Calculated properties

| Crystal | Symmetry | System | experimental value | Theory | Remark | Result |
|---|---|---|---|---|---|---|
| stannite-type Cu2HgSiTe4 | - | under 2 GPa pressure | - | GW (G0W0 from r2SCAN) | - | computed minimum direct band gap 0.759 eV |
| Sn2ZrS3Te3 | No. 156 | uniaxial strain ∥ [11-20]: +1.6% | - | r2SCAN meta-GGA | - | computed electronic band gap 0.0 eV |
| OsBi6O12 | No. 148 | - | - | optPBE-vdW | - | volume per atom 16 Å3/atom |
| C8H22N2O20 | No. 2 | under 4.5 GPa pressure | - | r2SCAN+D3(BJ) | doubtful | hole eff. mass (directional harmonic avg.) 2.338 mₑ |
| Ag4Ga4Se7Te | No. 156 | lattice parameters set to In4Ga4Se7Te values | - | vdW-DF-cx | - | DOS within ~0.4 eV of E_F 0.698 states/eV per atom |
| calcium bismuthide | No. 167 | - | - | GGA-PBEsol | - | hole eff. mass (directional harmonic avg.) 0.255 mₑ |
| HfAlGe | Cmcm | - | - | vdW-DF-C09 | doubtful: it includes the strain energy of another functional's geometry | formation energy per atom -0.5 eV per atom |
| Na4Li4HfTiO8 | No. 2 | - | - | LAK | doubtful: it includes the strain energy of another functional's geometry | formation energy per atom -2.6 eV per atom |
| KSeO4 | No. 2 | - | - | GGA-PBEsol | - | computed minimum direct band gap 3.161 eV |
| WV2S2Se4 | No. 156 | shear strain of +1.5% between the [11-20] and [1-100] directions | - | r2SCAN+D3(BJ) | doubtful: the gap is so narrow that the bands may be crossed or inverted | computed electronic band gap 0.1 eV |
| Mn2B3 | No. 63 | ferromagnetic | - | GGA-PBEsol | - | magnetization M 0.6 μ_B/atom |
| Pt5Ag3 | No. 38 | +0.5% equibiaxial strain in (001) | - | r2SCAN meta-GGA | - | volume per atom 16 Å3/atom |
| Sc2MnCuSn4 | No. 38 | - | - | SevenNet-l3i5 (machine-learned potential) | - | arithmetic mean of the Voigt and Reuss shear moduli 10.45 GPa; Hill-averaged Young's modulus 29.67 GPa; polycrystalline Poisson's ratio ν (Hill average) 0.419; polycrystalline longitudinal elastic wave velocity v_l 3.332 km/s; transverse sound velocity v_t of the polycrystalline aggregate 1.243 km/s; Θ_D (elastic) 152.3 K |
| CdMg2Zn2SeTe4 | No. 8 | - | - | r2SCAN meta-GGA | - | crystallographic density D_x 4.794 g/cm3; average nearest-neighbor distance 2.655 angstrom; unit cell dimension a 36.16 angstrom; b-axis lattice constant 4.410 angstrom; c lattice constant 7.671 angstrom; β angle of the conventional unit cell 93.75 deg |
| IrO2 | P42/mnm | - | volume 10.68 Å³/atom (diffraction) | r2SCAN+SOC | - | volume per atom 11 Å3/atom |
| ScPt2Ga | No. 63 | - | - | MACE-MPA-0 (machine-learned potential) | - | arithmetic mean of the Voigt and Reuss shear moduli 52.04 GPa; Hill-averaged Young's modulus 139.1 GPa; polycrystalline Poisson's ratio ν (Hill average) 0.337; polycrystalline longitudinal elastic wave velocity v_l 4.123 km/s; transverse sound velocity v_t of the polycrystalline aggregate 2.047 km/s; Θ_D (elastic) 266.6 K |